First-principles data

Te-I, r2SCAN+rVV10 optimized structure by LAK -> calculated smallest valence-to-conduction band separation at the same k-point 0.41 eV [experimental value: band gap = 0.33 eV (0 K)]
Cs2MgGe3Se8 (P2_12_12_1), r2SCAN+rVV10 optimized structure by mBJ -> calculated smallest valence-to-conduction band separation at the same k-point 2.37 eV [experimental value: band gap = 2.04 eV (orthorhombic)]
LiBa4Ga5Se12 (P-42_1c) by r²SCAN+D4 -> calculated smallest valence-to-conduction band separation at the same k-point 2.45 eV
CaTa4O11 (P6322) by HSE06 -> calculated smallest valence-to-conduction band separation at the same k-point 5.21 eV [experimental value: band gap = 4.4 eV (powder)]
CsInTe2 (C2/c), r2SCAN+rVV10 optimized structure by mTASK -> calculated smallest valence-to-conduction band separation at the same k-point 2.98 eV
LuCd4O(BO3)3 (Cm), on the r2SCAN structure by G₀W₀@HSE06 -> calculated smallest valence-to-conduction band separation at the same k-point 4.66 eV
Cs2CdGe3Se8 (P2_12_12_1) by HSE06+D3 -> calculated smallest valence-to-conduction band separation at the same k-point 2.38 eV [experimental value: band gap = 2.49 eV (orthorhombic)]
BaMnF4 (Cmc2_1) by PBEsol -> calculated smallest valence-to-conduction band separation at the same k-point 2.53 eV
ZnSc2S4 (Fd-3m), on the r2SCAN structure by r²SCANh -> calculated smallest valence-to-conduction band separation at the same k-point 1.55 eV [experimental value: band gap = 2.1 eV (powder, 300 K, optical)]
BiSbTeSe2 (R3m) by r²SCAN0 -> calculated smallest valence-to-conduction band separation at the same k-point 1.53 eV [experimental value: BiSbTeSe2 (tetradymite solid solution, R-3m): band gap = 0.3 eV (77 K, scanning tunneling spectroscopy)]
sphalerite ZnSe, with r2SCAN cell and atomic positions by G₀W₀@PBE -> calculated smallest valence-to-conduction band separation at the same k-point 2.47 eV [experimental value: band gap = 2.67 eV (300 K, direct)]
Cd2SnO4 (Pbam), on the r2SCAN structure by DD-r²SCANH with spin-orbit coupling -> calculated smallest valence-to-conduction band separation at the same k-point 2.85 eV
Ba2TiGe2O8 (Cmm2) by r2SCAN -> calculated smallest valence-to-conduction band separation at the same k-point 4.56 eV
LuFe2O4 (R-3m) by PBE0 -> calculated smallest valence-to-conduction band separation at the same k-point 2.12 eV [experimental value: optical gap = 0.5 eV (roughly, the onset of charge transfer from Fe²⁺ to Fe³⁺, at an unstated temperature, from optical transmittance, on a single crystal)]
Pb2NbO2(SeO3)2Cl (P2_1), with r2SCAN cell and atomic positions by QSGW -> calculated smallest valence-to-conduction band separation at the same k-point 5.21 eV
CeMoO4Cl (Pc) by PBE0 -> calculated smallest valence-to-conduction band separation at the same k-point 3.76 eV
Sr2Bi2O5 (Pnma) by HSEsol -> calculated smallest valence-to-conduction band separation at the same k-point 3.25 eV
red bronze KMo3O9 (C2/m) by PBE0 -> calculated smallest valence-to-conduction band separation at the same k-point 1.75 eV
cubic Sc2O3 (Ia-3), on the r2SCAN structure by B3LYP -> calculated smallest valence-to-conduction band separation at the same k-point 5.96 eV [experimental value: band gap = 6.0 eV (approximate)]
Hg3Se2Br2 (C2/m), r2SCAN+rVV10 optimized structure by G₀W₀@r²SCAN, plus r²SCAN's shift by spin-orbit coupling -> calculated smallest valence-to-conduction band separation at the same k-point 2.78 eV [experimental value: band gap = 2.22 eV (direct)]
skutterudite CoAs3 by HSEsol -> calculated smallest valence-to-conduction band separation at the same k-point 0.67 eV [experimental value: band gap = 0.18 eV (polycrystal, approximate, thermal activation, hot-pressed, Hall coefficient vs temperature)]
Cd4As2I3 (Pa-3) by r²SCAN+D3 -> calculated smallest valence-to-conduction band separation at the same k-point 1.86 eV
KZn4(BO3)3 (P2/c), on the r2SCAN structure by HSE06 -> calculated smallest valence-to-conduction band separation at the same k-point 4.78 eV
olivine-type BeAl2O4, with r2SCAN cell and atomic positions by HSE06 with spin-orbit coupling -> calculated smallest valence-to-conduction band separation at the same k-point 8.33 eV [experimental value: band gap = 9.0 eV (single crystal, 300 K, estimate from VUV reflection and luminescence excitation spectra)]